With r2SCAN, we obtain for monoclinic Cd5ZnSSe5 (Cm, #8) a me* of 0.11 mₑ.
With GLLB-SC, we obtain for erniggliite (Tl2As2SnS6) (biaxially strained by -2.4% in the (0001) plane) a mh* (harmonic average over directions) of 0.783 mₑ.
With PBE, we obtain for Ge5Si9 (R3m) (+0.75% uniaxial strain along [0001]) a mh* (harmonic average over directions) of 0.151 mₑ, a strain energy Es of 0.572 meV per atom and a stress along the uniaxial loading direction (positive for tension) of 1.198 GPa.
Calculations on Pt3In7 (Im-3m) with r2SCAN yield a cell volume per atom of 21.5 Å3/atom. In the lab, Pt3In7 (Im-3m) shows a volume of 20.95 Å³/atom (293 K, diffraction).
With PBE+D3, we obtain for hexagonal Be3La2P4 (P-6m2, #187) (biaxially strained by -0.75% in the (0001) plane) a cell volume per atom of 21.6 Å3/atom.
Calculations on orthorhombic Cr2Mn2O7 (Fdd2, #43) with r2SCAN yield a total magnetic moment per atom of 1.09 μ_B/atom.
Calculations on orthorhombic Ta2NbW3 (Cmmm, #65) with PBEsol yield a cell volume per atom of 16.5 Å3/atom.
With r2SCAN+rVV10, we obtain for trigonal Ge2Sc2O5 (P-3m1, #164) a cell volume per atom of 12.8 Å3/atom.
With WC, we obtain for Li4Ti2PbSiO10 (P-4m2) a mh* (harmonic average over directions) of 1.622 mₑ.
With r2SCAN, we obtain for Li2CoTiO4 (P-1) a total magnetic moment per atom of 0.38 μ_B/atom.
With LAK, we obtain for trigonal BaSr2Sn3O9 (P-3m1, #164) a me* of 0.24 mₑ.
With PET-OMAD-S (machine-learned potential), we obtain for β′-CuZn a Hill shear modulus of 31.09 GPa, a Young's modulus E in the Hill approximation of 86.01 GPa, a C11 of 125.8 GPa, a C12 of 120.9 GPa, a C44 of 92.28 GPa and a Poisson's ratio (Hill) of 0.383. Experimentally, it has a shear modulus of 36.9 GPa (298 K, Hill average of single-crystal elastic constants, ultrasonic), a C11 of 129 GPa (B2, single crystal, 298 K), a C12 of 109.7 GPa (bcc, single crystal, ordered), a C44 of 82.2 GPa (beta-brass, single crystal, 298 K, ultrasonic pulsing) and a Poisson's ratio of 0.356 (298 K, adiabatic, Hill average of single-crystal elastic constants, ultrasonic). Experimentally, CuZn (bcc) has a Young's modulus of 98.067 GPa (polycrystal).
With PBE, we obtain for 6H-SiC (P63mc) (started as P63mc) a ΔE relative to Cm of -627.6 meV per atom.
With PBE, we obtain for rhombohedral CdZn4S4Te (R3m, #160) (biaxially strained by -2% in the (0001) plane) a strain energy Es of 7.199 meV per atom and a mean in-plane normal stress in the tension-positive convention of -2.422 GPa.
Calculations on orthorhombic VMnNi6 (Pmm2, #25) (+3% shear deformation between [010] and [100]) with PBEsol yield an electronic density of states near the Fermi level (within about 0.2 eV) of 0.857 states/eV per atom, a spin polarization near the Fermi level of 6.73 %, a largest local spin magnetic moment μ_spin of 2.861 μ_B, a strain energy Es of 2.137 meV per atom and a shear stress σs of 2.111 GPa.
With r2SCAN+D3(BJ), we obtain for triclinic Be4I5Br3 (P1, #1) (P = 0.5 GPa) a mh* (harmonic average over directions) of 2.425 mₑ.
With CHGNet 0.3.0 (machine-learned potential), we obtain for orthorhombic MnCoB4 (Pmm2, #25) (biaxially strained by +1.2% in the (001) plane) a strain energy Es of 2.561 meV per atom and a mean in-plane normal stress in the tension-positive convention of 4.216 GPa.
Calculations on tetragonal BaSr2Nb3O9 (P4/mmm, #123) (biaxially strained by -2.25% in the (001) plane) with PBEsol yield a lattice strain Δd/d0 of the (001) planes of 1.438 %.
Calculations on rhombohedral Mg2ZrSiO6 (R3, #146) with LDA yield a me* of 0.92 mₑ.
Calculations on alpha-quartz GeO2 with rSCAN (remark: doubtful: it includes the strain energy of another functional's geometry) yield an E_form of -1.75 eV atom⁻¹. In the lab, it shows a formation enthalpy of -550 kJ/mol (298 K, thermochemical tables).
Calculations on orthorhombic Ni4As3Bi (Pmm2, #25) with r2SCAN yield an electronic density of states near the Fermi level (within about 0.2 eV) of 0.576 states/eV per atom.
With PET-OMat-S (machine-learned potential), we obtain for V2CO (R-3m) (remark: without LO-TO splitting) a maximum zone-center phonon frequency (no LO-TO splitting) of 576 cm⁻¹.
With HSE06@PBE, we obtain for cubic perovskite KNbO3 (biaxially strained by +2.25% in the (001) plane) (remark: doubtful: a single step from semilocal orbitals may not be sound here) a calculated E_gap of 3.29 eV.
Calculations on orthorhombic Y3ScIn2N6 (Pmmm, #47) (biaxially strained by +3% in the (001) plane) with r2SCAN yield a lattice parameter a of 3.481 angstrom, a cell parameter along the b axis of 4.900 angstrom, a length of lattice vector c of 9.975 angstrom, a ρ of 6.104 g/cm^3, an average nearest-neighbor distance of 2.395 angstrom and a shortest N nearest-neighbour distance of 2.341 angstrom.